Sn2GeC5 (Pm) was studied in PET-MAD-S 1.6 (machine-learned potential), where its formation energy from the elements equals 1.1 eV/atom.
Within rMS-RPBEl, BaCaCu (#107) is found to have a formation energy from the elements of 0.1 eV/atom.
MoNi3 (#47) was studied in LDA (remark: doubtful: it includes the strain energy of another functional's geometry), where its formation energy from the elements equals 0.0 eV/atom.
Within SevenNet-0 (machine-learned potential), GaN6Sc5 (#47) is found to have a formation energy from the elements of -1.7 eV/atom.
HNaSn (#40) was studied in PBEsol, where its formation energy from the elements equals -0.1 eV/atom.
Within HSE06+D3(BJ), F5S2Si (#12) (remark: doubtful: it includes the strain energy of another functional's geometry) is found to have a formation energy from the elements of -2.1 eV/atom.
SrMgAsH (P3m1) was studied in PBEsol (remark: doubtful: it relaxed to a cell whose proportions differ from the given one's by over 8%), where its formation energy from the elements equals -0.8 eV/atom.
LaMo2Si2C (P4/mmm) was studied in vdW-DF3-opt2, where its formation energy from the elements equals -0.5 eV/atom.
Within r2SCAN, NbSn2Ta2 (#127) is found to have a formation energy from the elements of 0.2 eV/atom.
Within r2SCAN, Nb3Ru4Ta (#44) is found to have a formation energy from the elements of -0.3 eV/atom.
Within PBEsol, CGeSi4Sn2 (#35) is found to have a formation energy from the elements of 0.3 eV/atom.
Within PBEsol, HfNbMo2C4 (Cmmm) is found to have a formation energy from the elements of -0.4 eV/atom.
Within PBEsol, LaSi6Y2 (#166) is found to have a formation energy from the elements of -0.6 eV/atom.
Within LDA, As2O2Se (I4/mmm) is found to have a formation energy from the elements of -0.7 eV/atom.
AgCa2In (#225) was studied in HSE06, where its formation energy from the elements equals -0.4 eV/atom.
Sr3ZnN2O (P4/mmm) was studied in PBEsol (remark: doubtful: two programs disagree under PBEsol), where its formation energy from the elements equals -1.3 eV/atom.
Within PET-OMAD-S (machine-learned potential), AlP (#136) is found to have a formation energy from the elements of -0.5 eV/atom. Experimentally, AlP (F-43m) has a formation enthalpy of -39.8 kcal/mol, or -0.863 eV/atom (298 K).
Within vdW-DF3-opt2, Al2Hf (#191) is found to have a formation energy from the elements of -0.3 eV/atom.
Within r2SCAN, Au3Si (#194) is found to have a formation energy from the elements of 0.2 eV/atom.
Within r2SCAN+rVV10+SOC, LaRhSi3 (#107) is found to have a formation energy from the elements of -0.9 eV/atom.
FeGaPb (#216) was studied in rSCAN (remark: not the ground state), where its formation energy from the elements equals 0.3 eV/atom.
CMoTi2 (#12) was studied in PBEsol, where its formation energy from the elements equals -0.4 eV/atom.
Within PET-MAD-S 1.6 (machine-learned potential), In2Pt2Sn (#164) is found to have a formation energy from the elements of -0.5 eV/atom.
ClNaO4 (#121) was studied in r2SCAN, where its formation energy from the elements equals -0.7 eV/atom. In the lab, ClNaO4 (Cmcm) shows a formation enthalpy of -382.8 kJ/mol (powder, 298.15 K, solution calorimetry).